Simulation summary

Si (space group I-43m); HSE06@PBE; calculated smallest direct gap 2.005 eV [expt.: Si (phase not stated): smallest direct gap = 3.4 eV (4.2 K, at the Γ point)]
SiO2 (space group P6322), +1.2% biaxial strain in the (10-10) plane; HSE06@PBE; calculated smallest direct gap 7.239 eV [expt.: unstrained SiO2 (P42/mnm): optical gap = 8.75 eV (single crystal, 290 K, optical absorption threshold)]